Relaxed structures from a DFT study of interstitial Ag in ZrSiO4 (I41/amd)

They can include metastable forms and reference structures, such as a clean host or a free molecule. Learned potentials proposed many of the starting structures, and made any amorphous part.

A periodic cell (AgO168Si42Zr42, charge -3), relaxed in r2SCAN:
253
Lattice="-13.2452 0 5.988 -6.6226 -13.2452 0 3.3113 3.3113 14.9701" pbc="T T T"
O -4.522 -8.231 0.314
Si -3.316 -4.96 0.75
O -7.911 -12.391 1.07
O -6.621 -10.305 1.195
O -3.304 -6.177 1.824
O -3.321 -3.744 1.823
O -10.131 -12.838 1.875
Si -6.778 -11.648 2.18
Si -6.623 -4.964 2.243
Zr -3.348 -1.621 2.253
O -7.837 -8.248 2.675
O -5.399 -8.231 2.683
O -5.424 -1.704 2.666
O -1.215 -1.652 2.663
O -12.03 -11.547 3.335
O -7.841 -4.966 3.316
O -5.403 -4.953 3.317
O -7.873 -11.569 3.427
O -5.519 -11.371 3.409
Zr -9.945 -11.597 3.747
Si -6.62 -8.252 3.749
Zr -9.93 -4.985 3.734
Zr -3.307 -4.962 3.733
Si -6.642 -1.67 3.733
O -9.896 -2.898 4.147
O -9.934 -9.493 4.164
O -9.936 -7.061 4.175
O -3.296 -7.029 4.189
O -3.293 -2.882 4.167
O -3.322 -0.447 4.195
O -13.235 -9.494 4.82
O -13.237 -7.062 4.812
O -6.619 -7.024 4.817
O -6.643 -2.88 4.812
O -6.613 -0.447 4.788
O 0.035 -0.45 4.794
O -6.658 -9.431 4.864
Zr -13.233 -11.598 5.236
Zr -6.622 -11.555 5.211
Si -9.943 -8.282 5.243
Zr -13.251 -4.993 5.241
Zr -6.618 -4.957 5.248
Si -9.955 -1.694 5.241
Si -3.296 -1.673 5.247
O -15.303 -11.579 5.559
O -11.148 -11.546 5.649
O -17.656 -11.369 5.574
O -8.72 -11.591 5.713
O -11.155 -4.98 5.669
O -8.714 -4.981 5.668
O -4.525 -4.956 5.669
O -2.083 -4.956 5.671
O -15.328 -8.251 6.315
O -11.164 -8.297 6.316
O -8.73 -8.275 6.326
O -4.519 -8.247 6.331
O -11.19 -1.871 6.274
O -8.724 -1.654 6.313
O -4.513 -1.709 6.315
O -2.079 -1.653 6.319
Si -9.96 -11.589 6.743
Zr -6.621 -8.274 6.741
Si -9.934 -4.99 6.737
Si -3.304 -4.963 6.738
Zr -13.353 -1.725 6.724
Zr -6.592 -1.62 6.724
Si -16.399 -11.651 6.806
Zr -13.258 -8.347 6.759
O -13.269 -3.798 7.139
O -6.428 0.405 7.108
O -13.39 -10.421 7.158
O -6.636 -10.356 7.18
O -13.244 -6.223 7.169
O -6.62 -6.181 7.168
O -6.609 -3.745 7.155
O -0.007 0.428 7.174
Ag -11.593 0.227 7.477
O -9.989 -10.375 7.828
O -16.554 -10.306 7.79
O -9.941 -6.206 7.812
O -3.298 -6.182 7.809
O -9.904 -3.788 7.829
O -3.292 -3.749 7.816
O -3.35 0.425 7.804
O -15.268 -12.393 7.921
Si -13.59 -11.687 8.23
Si -6.669 -11.589 8.235
Zr -16.56 -8.289 8.246
Zr -9.935 -8.289 8.241
Zr -3.283 -8.284 8.234
Si -13.242 -4.999 8.234
Si -6.611 -4.956 8.232
Zr -9.832 -1.715 8.239
Zr -3.294 -1.653 8.235
O -7.77 -1.701 8.649
O -14.459 -8.278 8.701
O -12.025 -8.292 8.662
O -7.841 -8.269 8.654
O -5.389 -8.27 8.66
O -11.994 -1.865 8.693
O -5.354 -1.671 8.679
O -1.209 -1.652 8.66
O -12.173 -11.685 9.267
O -14.459 -4.966 9.306
O -12.019 -4.97 9.304
O -7.832 -4.96 9.303
O -5.388 -4.955 9.3
O -1.277 1.648 9.296
O 1.179 1.66 9.311
O -14.435 -11.141 9.582
Zr -10.071 -11.599 9.701
Zr -16.558 -11.544 9.678
Si -6.616 -8.274 9.724
Zr -9.928 -4.972 9.736
Zr -3.296 -4.97 9.73
Si -13.23 -1.682 9.723
Si -6.575 -1.652 9.742
Si 0.012 -1.649 9.726
Si -13.226 -8.268 9.758
O -3.275 -7.059 10.144
O -9.897 -0.434 10.092
O -16.6 -9.463 10.174
O -9.951 -9.498 10.167
O -9.92 -7.062 10.165
O -9.874 -2.879 10.172
O -3.293 -2.874 10.161
O -3.312 -0.433 10.153
O -6.641 -9.501 10.775
O -13.232 -7.019 10.8
O -6.621 -7.04 10.776
O -13.285 -2.882 10.822
O -6.594 -2.866 10.816
O -6.648 -0.428 10.802
O 0.011 -0.431 10.796
O -13.111 -9.415 10.9
Zr -13.272 -11.534 11.235
Si -16.547 -8.255 11.242
Si -9.923 -8.28 11.245
Si -3.282 -8.289 11.216
Zr -13.244 -4.958 11.237
Zr -6.623 -4.95 11.222
Si -9.914 -1.626 11.207
Si -3.307 -1.649 11.227
Zr -0.041 1.677 11.21
O -4.52 -4.967 11.649
O -8.723 -4.941 11.63
O -2.079 -4.941 11.637
O -4.546 1.664 11.638
O 2.07 1.685 11.647
O -17.789 -11.612 11.664
O -15.34 -11.644 11.731
O -11.15 -4.964 11.66
O -2.111 1.657 11.651
O -4.53 -8.324 12.22
O -15.318 -8.276 12.307
O -8.694 -8.28 12.309
O -11.114 -8.24 12.339
O -11.141 -1.639 12.274
O -8.713 -1.619 12.303
O -4.53 -1.641 12.293
O -2.088 -1.642 12.297
Zr -6.596 -8.23 12.722
Si -9.922 -4.963 12.725
Si -3.293 -4.946 12.716
Zr -13.233 -1.632 12.711
Zr -6.622 -1.627 12.725
Zr 0 -1.645 12.718
Si -9.963 1.64 12.738
Si -3.329 1.661 12.715
Zr -13.191 -8.262 12.758
O -6.612 -10.368 13.144
O -6.731 -6.099 13.066
O -0.039 0.436 13.131
O -13.25 -10.358 13.187
O -13.231 -6.166 13.155
O -13.227 -3.729 13.159
O -6.62 -3.702 13.161
O -6.621 0.431 13.182
O -16.587 -10.375 13.805
O -9.951 -10.368 13.793
O -9.889 -6.178 13.801
O -3.254 -6.152 13.785
O -9.921 -3.74 13.792
O -3.308 -3.717 13.774
O -9.983 0.433 13.835
O -3.347 0.439 13.787
Si -13.227 -4.949 14.226
Si -6.624 -4.948 14.205
Zr -9.928 -1.647 14.221
Zr -3.316 -1.649 14.224
Si -6.646 1.656 14.24
Si -0.056 1.653 14.204
Zr -9.795 -8.286 14.253
Zr -3.309 -8.239 14.278
O -5.429 -7.837 14.374
O -14.426 -8.265 14.648
O -12.012 -1.659 14.642
O -1.225 -1.643 14.648
O -7.693 -8.371 14.685
O -11.97 -8.271 14.668
O -7.847 -1.657 14.654
O -5.404 -1.651 14.651
O -14.449 -4.953 15.292
O -12.003 -4.957 15.291
O -7.825 -4.97 15.301
O -5.393 -4.958 15.263
O -7.87 1.644 15.309
O -1.277 1.637 15.269
O 1.14 1.609 15.298
O -5.425 1.655 15.31
Si -6.277 -8.373 15.727
Si -13.203 -8.278 15.726
Zr -9.91 -4.968 15.72
Zr -3.292 -4.979 15.712
Si -6.623 -1.666 15.723
Zr -9.968 1.661 15.727
Zr -3.338 1.66 15.715
O -16.513 -9.498 16.113
O -9.897 -9.505 16.146
O -9.874 -7.057 16.131
O -9.919 -2.874 16.142
O -3.31 -2.865 16.137
O -3.325 -0.432 16.141
O -9.939 -0.435 16.159
O -13.244 -9.508 16.784
O -6.475 -7.104 16.796
O -13.231 -7.043 16.781
O -13.233 -2.869 16.785
O -6.615 -2.89 16.791
O -6.635 -0.444 16.791
Si -9.907 -8.275 17.21
Zr -13.224 -4.964 17.218
Zr -6.593 -5.026 17.202
Si -9.931 -1.66 17.22
Zr -6.647 1.666 17.23
O -11.123 -4.959 17.628
O -8.692 -4.977 17.641
O -4.55 1.659 17.635
O -8.742 1.666 17.67
O -11.147 -8.279 18.241
O -15.326 -8.296 18.28
O -11.155 -1.675 18.285
O -8.714 -1.66 18.294
Zr -13.245 -8.25 18.744
Si -9.912 -4.971 18.714
Si -9.973 1.675 18.732
O -13.191 -6.121 19.094
O -13.238 -3.715 19.139
O -6.665 2.852 19.155
O -10.01 0.418 19.764
O -9.984 2.869 19.847
Si -13.232 -4.942 20.209
O -12.034 -1.653 20.63

A periodic cell (AgO168Si42Zr42, charge -2, atomic moments summing to 0.8 μB), relaxed in r2SCAN:
253
Lattice="-13.2452 0 5.988 -6.6226 -13.2452 0 3.3113 3.3113 14.9701" pbc="T T T"
O -4.544 -8.228 0.308
Si -3.313 -4.959 0.747
O -6.866 -12.685 1.212
O -6.674 -10.274 1.164
O -9.952 -12.789 1.818
O -3.31 -6.169 1.827
O -3.313 -3.734 1.81
Si -6.62 -4.943 2.248
Zr -3.306 -1.64 2.223
Si -6.755 -11.443 2.275
O -7.852 -8.246 2.682
O -5.419 -8.228 2.672
O -5.398 -1.656 2.653
O -1.228 -1.68 2.678
O -12.04 -11.579 3.301
O -7.838 -4.964 3.317
O -5.398 -4.947 3.315
O -7.936 -11.469 3.365
O -5.527 -11.437 3.354
Zr -9.93 -4.974 3.732
Zr -3.303 -4.958 3.737
Si -6.617 -1.656 3.725
Zr -9.977 -11.579 3.755
Si -6.63 -8.245 3.752
O -9.828 -2.903 4.112
O -9.951 -9.488 4.158
O -9.936 -7.062 4.175
O -3.312 -7.027 4.192
O -3.291 -2.875 4.156
O -3.31 -0.432 4.166
O -13.238 -9.503 4.808
O -6.643 -9.449 4.845
O -13.247 -7.064 4.818
O -6.626 -7.028 4.826
O -6.61 -2.872 4.799
O -6.607 -0.436 4.786
O 0.002 -0.43 4.781
Zr -13.244 -11.599 5.24
Zr -6.626 -11.563 5.243
Si -9.949 -8.285 5.245
Zr -6.617 -4.948 5.248
Si -9.918 -1.732 5.244
Si -3.286 -1.66 5.227
Zr -13.247 -4.985 5.25
O -15.334 -11.563 5.551
O -11.144 -11.55 5.633
O -17.727 -11.427 5.621
O -8.719 -11.591 5.695
O -11.145 -5.019 5.654
O -8.709 -4.987 5.669
O -4.527 -4.958 5.668
O -2.086 -4.959 5.671
O -11.169 -8.304 6.316
O -8.731 -8.294 6.319
O -4.538 -8.25 6.332
O -15.341 -8.249 6.313
O -11.114 -2.058 6.259
O -8.678 -1.668 6.31
O -4.497 -1.697 6.302
O -2.071 -1.646 6.305
Si -9.958 -11.599 6.735
Zr -6.634 -8.269 6.744
Si -9.935 -5.032 6.73
Si -3.308 -4.966 6.738
Zr -13.259 -1.725 6.725
Zr -6.569 -1.615 6.721
Si -16.383 -11.641 6.826
Zr -13.266 -8.341 6.754
O -13.364 -10.416 7.148
O -13.243 -3.83 7.138
O -6.393 0.413 7.101
O -6.637 -10.362 7.171
O -13.247 -6.246 7.181
O -6.627 -6.185 7.173
O -6.608 -3.748 7.156
O -0.009 0.436 7.167
Ag -11.321 0.145 7.65
O -9.986 -10.389 7.819
O -16.555 -10.282 7.777
O -9.94 -6.247 7.804
O -3.308 -6.186 7.81
O -9.902 -3.855 7.849
O -3.294 -3.751 7.814
O -3.335 0.419 7.794
O -15.196 -12.33 7.916
Si -13.554 -11.674 8.227
Si -6.665 -11.588 8.24
Zr -16.566 -8.278 8.248
Zr -9.952 -8.31 8.241
Zr -3.318 -8.285 8.236
Si -13.238 -5.015 8.236
Si -6.617 -4.958 8.235
Zr -9.787 -1.821 8.243
Zr -3.285 -1.658 8.227
O -7.744 -1.704 8.646
O -14.47 -8.287 8.704
O -12.034 -8.303 8.667
O -7.856 -8.281 8.668
O -5.413 -8.27 8.663
O -12.012 -1.828 8.713
O -5.335 -1.674 8.682
O -1.205 -1.652 8.656
O -12.15 -11.692 9.268
O -14.458 -4.966 9.31
O -12.02 -4.991 9.317
O -7.831 -4.974 9.317
O -5.395 -4.959 9.305
O -1.271 1.655 9.3
O 1.179 1.661 9.316
O -14.391 -11.115 9.595
Zr -16.459 -11.549 9.668
Si -6.632 -8.273 9.734
Zr -9.93 -5.008 9.747
Zr -3.305 -4.964 9.729
Si -13.255 -1.69 9.737
Si -6.556 -1.657 9.745
Si 0.012 -1.653 9.728
Zr -3.44 1.636 9.701
Si -13.237 -8.275 9.759
O -9.855 -0.455 10.093
O -3.299 -0.437 10.149
O -16.622 -9.463 10.166
O -9.967 -9.515 10.17
O -9.938 -7.079 10.163
O -3.323 -7.053 10.154
O -9.866 -2.912 10.19
O -3.284 -2.877 10.163
O -6.629 -9.491 10.803
O -6.621 -7.052 10.804
O -13.253 -7.026 10.803
O -13.28 -2.88 10.841
O -6.589 -2.875 10.816
O -6.638 -0.434 10.807
O 0.01 -0.433 10.798
O -13.111 -9.413 10.911
Si -16.57 -8.259 11.238
Si -9.939 -8.294 11.24
Si -3.321 -8.274 11.226
Zr -13.246 -4.963 11.237
Zr -6.619 -4.963 11.231
Si -3.3 -1.65 11.225
Si -9.906 -1.637 11.206
Zr -0.036 1.664 11.217
Zr -13.252 -11.538 11.251
O -17.795 -11.608 11.65
O -4.531 -4.952 11.645
O -2.093 -4.953 11.648
O -4.537 1.654 11.641
O -15.33 -11.648 11.741
O -11.149 -4.97 11.659
O -8.709 -4.988 11.661
O -2.104 1.653 11.652
O 2.075 1.693 11.655
O -15.341 -8.282 12.305
O -8.709 -8.286 12.297
O -4.535 -8.272 12.3
O -11.136 -8.239 12.337
O -11.143 -1.633 12.264
O -8.711 -1.637 12.311
O -4.526 -1.641 12.291
O -2.086 -1.638 12.301
Zr -13.238 -8.262 12.748
Zr -6.619 -8.271 12.73
Si -9.93 -4.963 12.729
Si -3.313 -4.945 12.717
Zr -13.23 -1.64 12.716
Zr -6.622 -1.636 12.723
Zr 0.006 -1.645 12.723
Si -9.97 1.641 12.731
Si -3.32 1.664 12.715
O -6.654 -10.36 13.137
O -6.624 -6.17 13.147
O -6.628 -3.735 13.147
O -0.015 0.446 13.144
O -13.246 -10.356 13.188
O -13.245 -6.172 13.158
O -13.231 -3.733 13.165
O -6.61 0.427 13.187
O -16.599 -10.374 13.804
O -9.96 -10.36 13.785
O -9.928 -6.175 13.807
O -3.325 -6.159 13.785
O -9.934 -3.737 13.79
O -3.317 -3.718 13.78
O -9.992 0.435 13.829
O -3.335 0.447 13.792
Zr -9.936 -8.268 14.224
Zr -3.274 -8.243 14.221
Si -13.24 -4.954 14.23
Si -6.624 -4.951 14.221
Zr -9.93 -1.645 14.218
Zr -3.312 -1.632 14.217
Si -6.642 1.656 14.24
Si -0.029 1.67 14.213
O -7.851 -8.271 14.642
O -5.421 -8.238 14.619
O -12.015 -1.656 14.64
O -7.846 -1.662 14.648
O -5.402 -1.662 14.644
O -1.226 -1.641 14.648
O -14.475 -8.275 14.66
O -12.032 -8.268 14.669
O -14.462 -4.96 15.297
O -12.019 -4.961 15.299
O -7.845 -4.952 15.29
O -5.405 -4.936 15.292
O -7.87 1.654 15.301
O -5.421 1.665 15.311
O -1.259 1.663 15.273
O 1.167 1.695 15.296
Si -13.258 -8.278 15.739
Si -6.625 -8.264 15.709
Zr -9.931 -4.958 15.722
Zr -3.308 -4.918 15.708
Si -6.623 -1.656 15.714
Zr -9.963 1.658 15.728
Zr -3.329 1.672 15.713
O -16.569 -9.492 16.142
O -9.932 -9.486 16.128
O -9.933 -7.047 16.137
O -9.928 -2.869 16.14
O -3.314 -2.843 16.137
O -3.319 -0.416 16.142
O -9.944 -0.434 16.153
O -13.267 -9.504 16.802
O -13.261 -7.047 16.792
O -6.637 -7.038 16.774
O -13.24 -2.871 16.786
O -6.621 -2.873 16.791
O -6.631 -0.435 16.773
Si -9.95 -8.271 17.206
Zr -13.24 -4.965 17.224
Zr -6.622 -4.964 17.218
Si -9.933 -1.655 17.22
Zr -6.634 1.659 17.229
O -11.145 -4.958 17.636
O -8.713 -4.957 17.638
O -8.73 1.639 17.646
O -4.527 1.675 17.628
O -15.349 -8.27 18.279
O -11.17 -8.282 18.256
O -11.157 -1.675 18.283
O -8.711 -1.656 18.286
Si -9.93 -4.966 18.717
Si -9.95 1.665 18.721
Zr -13.261 -8.268 18.752
O -13.228 -6.141 19.111
O -13.249 -3.724 19.135
O -6.672 2.837 19.176
O -10.001 0.412 19.752
O -9.894 2.883 19.8
Si -13.247 -4.946 20.21
O -12.035 -1.662 20.627

A periodic cell (AgO168Si42Zr42, atomic moments summing to 0.8 μB), relaxed in r2SCAN:
253
Lattice="-13.2452 0 5.988 -6.6226 -13.2452 0 3.3113 3.3113 14.9701" pbc="T T T"
O -4.526 -8.241 0.317
Si -3.312 -4.941 0.743
O -6.976 -12.725 1.188
O -6.626 -10.324 1.16
O -9.933 -12.795 1.816
O -3.307 -6.152 1.824
O -3.313 -3.726 1.818
Si -6.619 -4.955 2.248
Zr -3.334 -1.642 2.244
Si -6.705 -11.515 2.255
O -7.835 -8.274 2.673
O -5.397 -8.25 2.671
O -1.254 -1.712 2.684
O -5.41 -1.648 2.676
O -12.02 -11.587 3.311
O -7.838 -4.98 3.317
O -5.4 -4.955 3.321
O -7.861 -11.483 3.376
Zr -9.937 -11.583 3.748
Si -6.614 -8.27 3.746
Zr -9.928 -4.986 3.725
Si -6.631 -1.648 3.746
Zr -3.31 -4.944 3.75
O -9.811 -2.905 4.083
O -9.94 -9.503 4.164
O -9.928 -7.072 4.163
O -3.31 -7.036 4.183
O -3.326 -2.869 4.175
O -3.31 -0.428 4.168
O -13.219 -9.501 4.805
O -6.589 -9.493 4.816
O -13.237 -7.066 4.808
O -6.621 -7.055 4.822
O -6.632 -2.872 4.813
O -6.626 -0.431 4.822
O -0.002 -0.449 4.779
Zr -13.198 -11.588 5.224
Zr -6.613 -11.595 5.238
Si -9.93 -8.289 5.24
Zr -13.246 -4.994 5.229
Zr -6.625 -4.965 5.244
Si -9.922 -1.759 5.224
Si -3.313 -1.647 5.242
O -15.259 -11.45 5.593
O -11.13 -11.587 5.668
O -8.697 -11.601 5.678
O -17.688 -11.418 5.693
O -11.149 -5.006 5.651
O -8.715 -4.985 5.663
O -4.533 -4.962 5.671
O -2.093 -4.965 5.671
O -11.16 -2.121 6.197
O -15.328 -8.255 6.303
O -11.149 -8.296 6.312
O -8.706 -8.297 6.305
O -4.528 -8.258 6.326
O -8.716 -1.683 6.317
O -4.532 -1.65 6.313
O -2.093 -1.648 6.313
Si -9.913 -11.599 6.746
Si -16.385 -11.395 6.73
Zr -13.239 -8.295 6.735
Zr -6.619 -8.279 6.738
Si -9.936 -5.014 6.732
Si -3.313 -4.966 6.742
Zr -13.35 -1.8 6.732
Zr -6.615 -1.652 6.744
O -13.273 -3.84 7.14
Ag -11.474 -0.009 7.061
O -13.236 -10.374 7.168
O -6.609 -10.374 7.156
O -13.238 -6.238 7.169
O -6.622 -6.189 7.164
O -6.624 -3.749 7.165
O -6.607 0.441 7.167
O 0.014 0.433 7.151
O -9.919 -10.38 7.814
O -16.503 -10.241 7.836
O -9.938 -6.235 7.8
O -3.309 -6.185 7.817
O -9.895 -3.834 7.849
O -3.306 -3.747 7.814
O -3.3 0.427 7.813
O -9.54 0.631 7.819
Si -13.221 -11.589 8.245
Zr -9.931 -8.297 8.237
Zr -3.308 -8.275 8.243
Si -13.245 -5.025 8.245
Si -6.62 -4.97 8.236
Zr -9.865 -1.782 8.248
Zr -3.298 -1.658 8.236
Si 0.009 1.651 8.227
Zr -16.549 -8.207 8.254
O -14.46 -8.272 8.67
O -12.019 -8.3 8.667
O -7.838 -8.285 8.656
O -5.397 -8.28 8.665
O -12.052 -1.866 8.688
O -7.795 -1.658 8.657
O -5.373 -1.656 8.665
O -1.209 -1.652 8.655
O -18.657 -11.603 9.244
O -11.995 -11.597 9.306
O -14.466 -4.989 9.313
O -12.027 -4.999 9.316
O -7.834 -4.983 9.315
O -5.398 -4.966 9.306
O -1.209 1.651 9.302
O 1.226 1.655 9.303
O -14.408 -11.53 9.359
Zr -16.507 -11.556 9.736
Si -13.238 -8.284 9.738
Si -6.621 -8.279 9.729
Zr -9.93 -4.995 9.741
Zr -3.307 -4.964 9.734
Si -13.265 -1.712 9.735
Si -6.588 -1.653 9.737
Si 0.01 -1.653 9.727
Zr -3.298 1.647 9.735
O -9.953 -0.437 10.112
O -16.56 -9.478 10.177
O -9.93 -9.509 10.164
O -9.935 -7.072 10.158
O -3.3 -7.058 10.166
O -9.91 -2.898 10.186
O -3.298 -2.876 10.16
O -3.295 -0.438 10.158
O -13.232 -9.494 10.822
O -6.623 -9.497 10.802
O -13.243 -7.066 10.813
O -6.621 -7.061 10.804
O -13.292 -2.896 10.846
O -6.609 -2.873 10.806
O -6.603 -0.431 10.805
O 0.014 -0.433 10.799
Zr -13.226 -11.583 11.238
Si -16.556 -8.259 11.242
Si -9.94 -8.287 11.231
Si -3.297 -8.278 11.237
Zr -13.246 -4.979 11.242
Zr -6.622 -4.966 11.227
Si -3.303 -1.656 11.23
Si -9.937 -1.638 11.212
Zr 0.003 1.659 11.224
O -17.769 -11.591 11.634
O -4.529 -4.959 11.65
O -15.335 -11.588 11.654
O -11.155 -4.975 11.657
O -8.713 -4.981 11.655
O -2.087 -4.959 11.651
O -4.525 1.655 11.654
O -2.087 1.657 11.655
O 2.091 1.693 11.65
O -15.335 -8.265 12.312
O -11.157 -8.277 12.306
O -8.721 -8.276 12.301
O -4.527 -8.274 12.303
O -4.526 -1.651 12.298
O -11.156 -1.644 12.288
O -8.716 -1.623 12.287
O -2.086 -1.65 12.302
Si -16.56 -11.585 12.723
Zr -13.245 -8.281 12.735
Zr -6.642 -8.268 12.714
Si -9.933 -4.966 12.725
Si -3.308 -4.949 12.718
Zr -13.244 -1.664 12.722
Zr -6.622 -1.653 12.719
Zr 0.004 -1.648 12.718
Si -3.309 1.66 12.726
O -6.641 -10.358 13.145
O -6.625 -6.178 13.143
O -6.623 -3.742 13.145
O -0.015 0.446 13.143
O -13.251 -10.37 13.157
O -13.246 -6.191 13.158
O -13.237 -3.751 13.165
O -6.627 0.436 13.155
O -16.562 -10.364 13.795
O -9.945 -10.363 13.793
O -9.936 -6.182 13.801
O -3.318 -6.169 13.788
O -9.931 -3.741 13.789
O -3.307 -3.732 13.792
O -9.938 0.443 13.796
O -3.318 0.442 13.797
Zr -9.94 -8.273 14.223
Zr -3.373 -8.235 14.208
Si -13.241 -4.972 14.23
Si -6.619 -4.96 14.218
Zr -9.933 -1.65 14.209
Zr -3.311 -1.641 14.218
Si -6.633 1.655 14.226
Si -0.044 1.666 14.212
O -7.858 -8.276 14.645
O -5.442 -8.221 14.602
O -12.017 -1.655 14.641
O -7.844 -1.666 14.633
O -5.402 -1.661 14.638
O -1.222 -1.634 14.646
O -14.466 -8.286 14.658
O -12.028 -8.284 14.66
O -14.461 -4.975 15.301
O -12.021 -4.974 15.3
O -7.838 -4.965 15.29
O -5.397 -4.957 15.289
O -7.852 1.659 15.299
O -5.414 1.661 15.298
O -1.259 1.667 15.286
O 1.156 1.666 15.297
Si -13.248 -8.286 15.73
Si -6.635 -8.267 15.71
Zr -9.928 -4.961 15.715
Zr -3.302 -4.933 15.713
Si -6.625 -1.662 15.704
Zr -9.936 1.657 15.725
Zr -3.328 1.667 15.72
O -9.926 -9.492 16.133
O -9.928 -7.052 16.142
O -9.924 -2.871 16.134
O -3.303 -2.857 16.14
O -9.939 -0.431 16.141
O -3.32 -0.422 16.15
O -16.539 -9.498 16.154
O -13.256 -9.501 16.813
O -13.25 -7.065 16.802
O -6.619 -7.05 16.782
O -13.243 -2.873 16.785
O -6.621 -2.878 16.784
O -6.633 -0.439 16.763
Si -9.929 -8.276 17.205
Zr -13.239 -4.961 17.216
Zr -6.616 -4.968 17.211
Si -9.932 -1.655 17.209
Zr -6.625 1.645 17.216
O -11.145 -4.966 17.637
O -8.706 -4.962 17.631
O -4.533 1.691 17.637
O -8.714 1.629 17.665
O -15.34 -8.278 18.321
O -11.148 -8.293 18.267
O -11.154 -1.678 18.277
O -8.713 -1.646 18.283
Zr -13.229 -8.269 18.712
Si -9.923 -4.971 18.705
Si -9.945 1.663 18.726
O -13.237 -6.159 19.12
O -13.243 -3.729 19.127
O -6.67 2.857 19.207
O -10.042 0.411 19.759
O -9.915 2.878 19.81
Si -13.24 -4.943 20.204
O -12.03 -1.659 20.626
